1. Heusler TiRu2Al in Fm-3m: DFT (LDA) V/N 13 A^3/atom
2. AlBN₂, two-dimensional (2D) nanosheet: DFT (LDA) wavenumber of the lowest-lying optical phonon at the Brillouin zone centre (negative if imaginary) 207.1 cm-1
3. trigonal ordered CdSe₀.₅Te₀.₅ in No. 156: PET-OMat-S (machine-learned potential) V/N 33 A^3/atom
4. orthorhombic Mg₂ZnGe in No. 63: SevenNet-0 (machine-learned potential) (remark: doubtful: it relaxed to a cell whose proportions differ from the given one's by over 8%) bulk modulus B0 54 GPa
5. LuF3 in P-3c1, +2.4% uniaxial strain along [0001]: DFT (PBEsol) V/N 11 A^3/atom
6. rhombohedral RuIrO₃ in No. 161: DFT (PBE) density of electronic states g(E) within roughly 0.2 eV on either side of the Fermi level 0.442 states/eV per atom
7. orthorhombic BaSrTi₂O₆ in No. 38, uniaxial strain ε = -4.5% along [001]: DFT (PBEsol) lattice parameter along the a axis 7.961 Å, b 5.625 Å, lattice parameter c 5.354 Å, mass density 5.772 g/cc, average nearest-neighbor distance 2.097 Å, shortest O–neighbor distance in the first coordination shell 1.940 Å
8. cubic Ni₄N in No. 215: DFT (PBEsol) lattice parameter along the a axis 3.722 Å, mass density 8.014 g/cc, average nearest-neighbor distance 1.733 Å, shortest Ni–neighbor distance in the first coordination shell 1.733 Å, longest Ni bond length in the first coordination shell 1.733 Å
9. Pd, P = 3 GPa: DFT (PBE) V/N 15 A^3/atom [experiment: Pd (Fm-3m) at ambient pressure: volume = 14.71 Å³/atom (diffraction)]
10. tetragonal Ru₂CoCuAl₂ in No. 123: SevenNet-0 (machine-learned potential) (remark: without LO-TO splitting) highest optical phonon frequency at Γ 358 cm-1
11. Nb2TiRe in P2/m, +2.4% biaxial strain in the (001) plane: DFT (PBEsol) (remark: without LO-TO splitting) highest optical phonon frequency at Γ 258 cm-1
12. triclinic Mo₆PbSe₄S₄ in No. 2, +0.5% equibiaxial strain in (001): DFT (PBE) strain energy per atom 0.029 meV/atom, mean in-plane normal stress in the tension-positive convention 0.483 GPa
13. trigonal ordered TiS₀.₂₅Se₁.₇₅ in No. 156: r2SCAN+D3(BJ) density of electronic states g(E) within roughly 0.4 eV on either side of the Fermi level 0.436 states/eV per atom
14. cubic Ge₃As₄ in No. 215: PBEsol+D3(BJ) computed bandgap 0.0 eV
15. orthorhombic ordered Cs₀.₇₅Rb₀.₂₅F in No. 65, uniaxial strain ε = -0.75% along [100]: DFT (PBE) lattice parameter along the a axis 8.473 Å, b 12.08 Å, lattice parameter c 4.278 Å, mass density 4.249 g/cc, average nearest-neighbor distance 2.984 Å, shortest Rb–neighbor distance in the first coordination shell 2.957 Å
16. orthorhombic ordered Mo₅Ge₁.₅Si₁.₅ in No. 42, uniaxial strain ε = -1.2% along [100]: SCAN density of electronic states g(E) within roughly 0.4 eV on either side of the Fermi level 0.569 states/eV per atom